r²SCAN run on B2InP2Sb [P3m1], lattice parameters set to GaB2P2Sb values finished: calculated E_gap = 0.00 eV
HSE run on ScPt2Ge [Cmcm] finished: average DOS within approximately ±0.2 eV of the Fermi level = 0.198 states/eV per atom
GGA-PBEsol run on Ga2Rh [P4/mmm], lattice parameters set to CoGa2 values finished: calculated E_gap = 0.00 eV
BEEF-vdW run on B1 yttrium nitride finished: atomic volume = 14.8 Å^3/atom [experiment: volume 14.65 Å³/atom (diffraction)]
PET-OMat-S (machine-learned potential) run on AlCdPt6 [P4/mmm] finished: Hill shear modulus = 52.43 GPa, isotropic Young's modulus in the Voigt–Reuss–Hill (VRH) scheme = 144.2 GPa, single-crystal elastic constant C11 = 227.9 GPa, single-crystal elastic constant C12 = 176.1 GPa, single-crystal elastic constant C13 = 171.1 GPa, single-crystal elastic constant C33 = 245.6 GPa
LDA run on germane [I-43m] finished: onset energy of strong light absorption (abs. coeff. 10/μm) = 5.563 eV, reflectance at 589 nm = 10.46 %, optical constant n at 589 nm = 1.956, extinction coefficient k at 589 nm = 0.000, optical constant n at 193 nm = 2.262, extinction coefficient k at 193 nm = 1.812
r²SCAN run on GeLa2SiZn2 [P-6m2] finished: atomic volume = 22.8 Å^3/atom
rMS-RPBEl run on AgCu4Sn [F-43m] finished: average DOS within approximately ±0.2 eV of the Fermi level = 0.388 states/eV per atom
OFR2 run on Ge2Bi2S2Te3 [R3m] finished: electron effective mass m* = 0.24 m_e
GGA-PBEsol run on Co2Hf2InIr2Zn [P-4m2] finished: formation energy per atom = -0.50 eV per atom
LDA run on AsSb2Te [P2/m], ordered P2/m structure with 67% unlike-atom pairs finished: average DOS within approximately ±0.4 eV of the Fermi level = 0.550 states/eV per atom
MS1 run on Sc4P2SbAsO16 [Immm] finished: median photon energy of the optical transitions = 9.234 eV
DD-RSH-CAM run on Ca2HfS4 [Pbam], lattice parameters set to Sr2HfS4 values finished: calculated E_gap = 2.98 eV
PET-MAD-S 1.6 (machine-learned potential) run on CMoNTi [R3m] finished: Hill shear modulus = 127.6 GPa, isotropic Young's modulus in the Voigt–Reuss–Hill (VRH) scheme = 332.0 GPa, single-crystal elastic constant C11 = 423.6 GPa, single-crystal elastic constant C12 = 190.3 GPa, single-crystal elastic constant C13 = 207.4 GPa, single-crystal elastic constant C33 = 441.2 GPa
TPSS run on AgBrSrTe [P4/nmm] finished: electron effective mass m* = 0.19 m_e
MS-PBEl run on Ag2AuIn4 [C2/m] finished: calculated E_gap = 0.00 eV